Calculated properties

Crystal	Space group	Case	Theory	Remark	Volume [Å³/atom]	measured
Ga3Al2PSb4	R3m	-3.6% uniaxial strain along [11-20]	r2SCAN	-	26.9	-
monoclinic InB3P3As	Cm, no. 8	-	PET-OMat-S (machine-learned potential)	-	15.6	-
CClSb	I4mm	at 1.5 GPa	PET-OMAD-S+D3(BJ) (machine-learned potential)	-	28.3	-
orthorhombic YGe3	Cmcm, no. 63	at 8 gigapascals	SevenNet-l3i5 (machine-learned potential)	-	19.2	-
tetragonal Ba2RuFeO6	P4/mmm, no. 123	ordering with P4/mmm symmetry, 67% of pairs unlike	PET-OMat-S (machine-learned potential)	-	13.3	-
cubic Ba3GaO	Pm-3m, no. 221	-	WC	-	30.8	-
orthorhombic BaCu2Bi4	Cmmm, no. 65	biaxially strained by -1.6% in the (010) plane	r2SCAN+D3(BJ)	-	27.5	-
β-niobium hemicarbide	-	-	PET-OMAD-S (machine-learned potential)	-	13.8	-
tetragonal FeCo4In5	P4/mmm, no. 123	-0.8% axial strain in the [110] direction	SevenNet-l3i5 (machine-learned potential)	-	15.5	-
monoclinic Cd6SSeTe4	Cm, no. 8	-	Stillinger-Weber (force field)	-	35.2	-
monoclinic Ag7Cu	C2/m, no. 12	-	GFN1-xTB (tight binding)	-	18.3	-
orthorhombic IrCoNi2Al4	Pmmm, no. 47	-	r2SCAN	-	12.2	-
trigonal NbSn3SSe7	P3m1, no. 156	-	LDA	-	23.2	-
tetragonal HgSnSeTe	P4/mmm, no. 123	-	LDA	-	26.3	-
orthorhombic BeCu2SiS4	Aem2, no. 39	-	LDA	-	15.8	-
CClF3	Cmc21	at 4 GPa	r2SCAN+D3(BJ)	-	12.7	-
trigonal Sn3SSe3Te2	P3m1, no. 156	ordering with P3m1 symmetry, 25% of pairs unlike	r2SCAN+D3(BJ)	-	27.7	-
Ta2MoO8	Cmm2	+2.4% biaxial strain in the (100) plane	r2SCAN	-	14.3	-
orthorhombic LaPS	Pnma, no. 62	-1.5% axial strain in the [100] direction	HSE06	-	22.7	-
Mn4Pt2CuAg	C222	-	PBEsol	-	13.6	-
monoclinic Ga3Al5As8	Cm, no. 8	ordering with Cm symmetry, 50% of pairs unlike	GFN1-xTB (tight binding)	-	22.5	-
rhombohedral Cd4STe3	R3m, no. 160	-	r2SCAN	-	32.7	-
Heusler FeCo2Ge	Fm-3m, no. 225	-	r2SCAN	-	11.6	-
orthorhombic LiUFe4P4	Cmmm, no. 65	-	PBEsol	-	12.7	-
rhombohedral Al2NP	R3m, no. 160	biaxially strained by +0.8% in the (10-10) plane	rev-vdW-DF2	-	15.3	-
Li2AuSb	F-43m	+1.5% uniaxial strain along [110]	LDA	-	17.0	unstrained Li2AuSb (F-43m): volume 16.71 Å³/atom (diffraction)
hexagonal Hg3S2Se	P63mc, no. 186	-	r2SCAN	doubtful	27.3	-
hexagonal Ti6Ge2Pt	P-62m, no. 189	-	r2SCAN-L	-	16.5	-
CaCu2O3	Cmmm	-	PBEsol	-	11.8	-
rhombohedral HgPb2Sn2Te5	R3m, no. 160	-	vdW-DF-C09	-	32.0	-
Fe4CoPt3B4	Amm2	-	r2SCAN	-	10.5	-
tetragonal HfTiO4 (hafnium titanate)	P4/nmm, no. 129	-	r2SCAN	-	10.0	-